First-principles data

compound  space group  case  functional  remark  result  lab value
Y2RbCsSe4  P-6m2, #187  -  N12-SX  -  calculated minimum direct band gap 3.612 eV  -
TiZnBaSe4  -  (100)-oriented film, ≈12-Å-thick layer with the outermost Se substituted by S, indices in the ordered crystal's lattice basis  hybrid DFT (HSE06)  -  calculated minimum direct band gap 2.980 eV  -
CuAlTe2  Pm  sheet, 2 layers  HSE06+D3  doubtful  calculated minimum direct band gap 1.688 eV  bulk CuAlTe2 (I-42d): band gap 2.06 eV
Rb2TeAt6  I4/m  (101) surface, 20.2 Å film  MS1  -  calculated minimum direct band gap 1.378 eV  -
Ba2YNbO6  Fm-3m  -  DFT (PBEsol)  -  calculated minimum direct band gap 3.034 eV  band gap 3.8 eV (powder, diffuse reflectance)
Ga5P4Sb  Cm  (010) surface, 5.9 Å film  DFT (PBEsol)  -  calculated minimum direct band gap 0.547 eV  -
BiLaCa2O6  R-3, #148  (11-20) facet, t_film = 6.0 Å  hybrid DFT (HSE06)  -  calculated minimum direct band gap 3.037 eV  -
CdCa2O3  -  (001)-oriented film, roughly 10 Å in thickness, a {110} face of the cubic parent, outermost calcium substituted with strontium  HSEsol  -  calculated minimum direct band gap 2.305 eV  -
ZrHfS3Se  C2/m, #12  2D sheet, 1L nanosheet  HSEsol  -  calculated minimum direct band gap 1.636 eV; hole conductivity effective mass (directional harmonic mean) 0.236 m₀  -
CdHg2SeTe2  Cmc21  (010) surface, 3.9 Å film  hybrid DFT (HSE06)  -  calculated minimum direct band gap 1.878 eV  -
AlGaBaTe4  P4/nbm, #125  -  HSE12  -  calculated minimum direct band gap 1.990 eV  -
Sb2Te3  P-3m1  sheet, 1 layer  r²SCAN+D3(BJ)  -  calculated minimum direct band gap 0.955 eV  -
corundum-type In2S3  -  -  mTASK  -  calculated minimum direct band gap 2.109 eV  In2S3 (β, I41/amd): smallest direct gap 2.03 eV (300 K, optical)
Ag2TeS2Se  Cmc2_1, #36  -  DFT (r2SCAN)  -  calculated minimum direct band gap 1.558 eV  -
Zn3Se2Te  Cc  (010) surface, 6.1 Å film  DFT (PBEsol)  -  calculated minimum direct band gap 1.988 eV  -
CdNa4As2  R-3m, #166  (11-20) facet, t_film = 12.8 Å  hybrid DFT (HSE06)  -  calculated minimum direct band gap 0.883 eV  -
MgK2GeS4  C2, #5  (100) facet, t_film = 7.1 Å  HISS+SOC  -  calculated minimum direct band gap 4.441 eV  -
Sc2MoO6  P42/mnm  (001) surface, 18.5 Å film  DFT (PBEsol)  -  calculated minimum direct band gap 1.781 eV  -
ScInS3  P21/m  sheet, 1 layer  HSE06+D3  -  calculated minimum direct band gap 3.148 eV; hole conductivity effective mass (directional harmonic mean) 0.450 m₀  -
RbCaBrI2  P21/m  -  HISS  -  calculated minimum direct band gap 5.413 eV; hole conductivity effective mass (directional harmonic mean) 1.830 m₀  -
TaBa2RbO5  Immm, #71  (100) facet, t_film = 8.1 Å  HSE12  -  calculated minimum direct band gap 3.800 eV  -
CuBO2  I-42d  -  DFT (PBEsol)  -  calculated minimum direct band gap 0.936 eV  -
alpha-GaBr2  Pnna, #52  -  DFT (r2SCAN)  -  calculated minimum direct band gap 3.423 eV  -
AlGa4P4Sb  Cm, #8  -  SOGGA  -  calculated minimum direct band gap 0.773 eV  -